Calculated properties

formula & space group & case & method & remark & result & experiment \\
\hline
rhombohedral Cr$_{3}$Te$_{4}$ & R$\bar{3}$, No. 148 & - & r2SCAN & - & shear modulus (VRH average) 16.76 GPa; Hill-averaged Young's modulus 44.52 GPa; C$_{11}$ 72.57 GPa; C$_{12}$ 26.05 GPa; C$_{13}$ 35.82 GPa; C$_{33}$ 50.50 GPa & - \\
Ti2FeNi9 & P4/mmm & - & MACE-MPA-0 (machine-learned potential) & - & shear modulus (VRH average) 98.66 GPa; Hill-averaged Young's modulus 254.5 GPa; C$_{11}$ 296.5 GPa; C$_{12}$ 153.2 GPa; C$_{13}$ 155.8 GPa; C$_{33}$ 293.1 GPa & - \\
Zr$_{2}$SnC MAX phase & - & - & MACE-MPA-0 (machine-learned potential) & - & shear modulus (VRH average) 94.29 GPa; Hill-averaged Young's modulus 235.8 GPa; C$_{11}$ 281.6 GPa; C$_{12}$ 108.0 GPa; C$_{13}$ 89.41 GPa; C$_{33}$ 279.1 GPa & Young's modulus = 178 GPa \\
monoclinic Ag$_{4}$Au$_{5}$Zn & P2/m, No. 10 & - & PET-OMat-S (machine-learned potential) & - & shear modulus (VRH average) 18.00 GPa; Hill-averaged Young's modulus 51.16 GPa; ν$_{VRH}$ 0.421; longitudinal acoustic velocity (polycrystalline average) 3.069 km/s; shear sound speed (polycrystalline) 1.133 km/s; Debye temperature derived from elastic moduli 147.3 K & - \\
ReNi7 & Fm-3m & - & r2SCAN & doubtful & shear modulus (VRH average) 95.38 GPa; Hill-averaged Young's modulus 252.5 GPa; C$_{11}$ 311.1 GPa; C$_{12}$ 202.3 GPa; C$_{44}$ 138.8 GPa; ν$_{VRH}$ 0.324 & - \\
Ni8AgAu & P2/m & - & EAM (force field) & - & shear modulus (VRH average) 46.97 GPa; Hill-averaged Young's modulus 125.6 GPa; ν$_{VRH}$ 0.337; longitudinal acoustic velocity (polycrystalline average) 4.292 km/s; shear sound speed (polycrystalline) 2.127 km/s; Debye temperature derived from elastic moduli 307.2 K & - \\
tetragonal Ba$_{4}$Sn & I4/m, No. 87 & - & PET-OMAD-S (machine-learned potential) & doubtful: it relaxed to a cell whose proportions differ from the given one's by over 8% & shear modulus (VRH average) 6.59 GPa; Hill-averaged Young's modulus 16.21 GPa; C$_{11}$ 13.95 GPa; C$_{12}$ 7.77 GPa; C$_{13}$ 4.36 GPa; C$_{33}$ 32.53 GPa & - \\
cubic Cu$_{7}$Fe & Fm$\bar{3}$m, No. 225 & - & MACE-MPA-0 (machine-learned potential) & not the ground state & shear modulus (VRH average) 45.27 GPa; Hill-averaged Young's modulus 121.9 GPa; C$_{11}$ 158.7 GPa; C$_{12}$ 119.5 GPa; C$_{44}$ 78.50 GPa; ν$_{VRH}$ 0.347 & - \\
monoclinic Cd$_{3}$Mg$_{3}$S$_{2}$Te$_{4}$ & Pm, No. 6 & - & PET-OMat-S+D3(BJ) (machine-learned potential) & - & shear modulus (VRH average) 12.84 GPa; Hill-averaged Young's modulus 34.98 GPa; ν$_{VRH}$ 0.362; longitudinal acoustic velocity (polycrystalline average) 3.626 km/s; shear sound speed (polycrystalline) 1.685 km/s; Debye temperature derived from elastic moduli 181.6 K & - \\
Sc4RhCo2Ag & R-3m & - & PET-OMat-S (machine-learned potential) & - & shear modulus (VRH average) 38.50 GPa; Hill-averaged Young's modulus 102.9 GPa; C$_{11}$ 156.0 GPa; C$_{12}$ 83.58 GPa; C$_{13}$ 75.19 GPa; C$_{33}$ 163.1 GPa & - \\
tetragonal MoCo$_{3}$Si$_{5}$ & I$\bar{4}$m2, No. 119 & - & PET-OMat-S (machine-learned potential) & - & shear modulus (VRH average) 72.40 GPa; Hill-averaged Young's modulus 189.6 GPa; C$_{11}$ 278.8 GPa; C$_{12}$ 96.68 GPa; C$_{13}$ 122.9 GPa; C$_{33}$ 249.2 GPa & - \\
orthorhombic MnIrNiAl & Pmmm, No. 47 & - & PET-OMat-S (machine-learned potential) & - & shear modulus (VRH average) 64.84 GPa; Hill-averaged Young's modulus 174.1 GPa; ν$_{VRH}$ 0.343; longitudinal acoustic velocity (polycrystalline average) 5.071 km/s; shear sound speed (polycrystalline) 2.481 km/s; Debye temperature derived from elastic moduli 351.8 K & - \\
rhombohedral HgGaSbTe & R3m, No. 160 & - & r2SCAN & - & shear modulus (VRH average) 22.32 GPa; Hill-averaged Young's modulus 57.50 GPa; C$_{11}$ 74.95 GPa; C$_{12}$ 27.69 GPa; C$_{13}$ 27.49 GPa; C$_{33}$ 93.84 GPa & - \\
trigonal Co$_{5}$Al$_{3}$ & P3m1, No. 156 & - & PET-OMat-S (machine-learned potential) & - & shear modulus (VRH average) 64.79 GPa; Hill-averaged Young's modulus 168.8 GPa; C$_{11}$ 224.2 GPa; C$_{12}$ 110.8 GPa; C$_{13}$ 80.36 GPa; C$_{33}$ 297.2 GPa & - \\
orthorhombic Zr$_{2}$NbFe$_{2}$ & Immm, No. 71 & - & PET-OMat-S (machine-learned potential) & - & shear modulus (VRH average) 32.67 GPa; Hill-averaged Young's modulus 91.18 GPa; ν$_{VRH}$ 0.396; longitudinal acoustic velocity (polycrystalline average) 5.029 km/s; shear sound speed (polycrystalline) 2.091 km/s; Debye temperature derived from elastic moduli 272.8 K & - \\
monoclinic La$_{3}$YAu$_{4}$Pb$_{4}$ & C2/m, No. 12 & - & PET-OMat-S (machine-learned potential) & - & shear modulus (VRH average) 25.68 GPa; Hill-averaged Young's modulus 67.20 GPa; ν$_{VRH}$ 0.308; longitudinal acoustic velocity (polycrystalline average) 2.934 km/s; shear sound speed (polycrystalline) 1.545 km/s; Debye temperature derived from elastic moduli 170.8 K & - \\
antiperovskite Sr3SnO & Pm-3m & - & PET-MAD-S 1.6 (machine-learned potential) & - & shear modulus (VRH average) 36.39 GPa; Hill-averaged Young's modulus 87.84 GPa; C$_{11}$ 89.38 GPa; C$_{12}$ 30.22 GPa; C$_{44}$ 41.80 GPa; ν$_{VRH}$ 0.207 & - \\
orthorhombic FeNi$_{5}$Pd & Imm2, No. 44 & - & EAM (force field) & - & shear modulus (VRH average) 61.96 GPa; Hill-averaged Young's modulus 164.3 GPa; ν$_{VRH}$ 0.326; longitudinal acoustic velocity (polycrystalline average) 5.088 km/s; shear sound speed (polycrystalline) 2.586 km/s; Debye temperature derived from elastic moduli 380.4 K & - \\
In3GaSb4 & P4/mmm & - & PET-MAD-S 1.6 (machine-learned potential) & - & shear modulus (VRH average) 25.67 GPa; Hill-averaged Young's modulus 66.27 GPa; C$_{11}$ 85.49 GPa; C$_{12}$ 54.47 GPa; C$_{13}$ 18.46 GPa; C$_{33}$ 121.7 GPa & - \\
Mg4Au3Ge & R-3m & - & PET-MAD-S 1.6 (machine-learned potential) & - & shear modulus (VRH average) 16.97 GPa; Hill-averaged Young's modulus 47.25 GPa; C$_{11}$ 116.0 GPa; C$_{12}$ 59.04 GPa; C$_{13}$ 45.37 GPa; C$_{33}$ 124.5 GPa & - \\
VO2 & C2/m & on the lattice of MnO2 & MACE-MPA-0 (machine-learned potential) & - & shear modulus (VRH average) 35.63 GPa; Hill-averaged Young's modulus 100.0 GPa; ν$_{VRH}$ 0.404; longitudinal acoustic velocity (polycrystalline average) 7.074 km/s; shear sound speed (polycrystalline) 2.843 km/s; Debye temperature derived from elastic moduli 439.0 K & unstrained VO2 (phase not stated): Debye temperature = 700 K (powder, calorimetric, from heat capacity at 150 K, insulating phase) \\
trigonal CsRbPdC$_{2}$ & P3m1, No. 156 & - & r2SCAN & - & shear modulus (VRH average) 12.65 GPa; Hill-averaged Young's modulus 33.61 GPa; C$_{11}$ 33.80 GPa; C$_{12}$ 18.23 GPa; C$_{13}$ 10.94 GPa & - \\
tetragonal Hg$_{2}$SiTe$_{4}$ & I$\bar{4}$2m, No. 121 & - & MACE-MPA-0 (machine-learned potential) & - & shear modulus (VRH average) 11.47 GPa; Hill-averaged Young's modulus 27.65 GPa; C$_{11}$ 24.79 GPa; C$_{12}$ 5.97 GPa; C$_{13}$ 13.17 GPa; C$_{33}$ 30.92 GPa & - \\
triclinic Ag$_{4}$In$_{4}$S$_{6}$TeSe & P1, No. 1 & - & PET-MAD-S 1.6 (machine-learned potential) & - & shear modulus (VRH average) 10.96 GPa; Hill-averaged Young's modulus 30.27 GPa; ν$_{VRH}$ 0.381; longitudinal acoustic velocity (polycrystalline average) 3.320 km/s; shear sound speed (polycrystalline) 1.457 km/s; Debye temperature derived from elastic moduli 165.5 K & - \\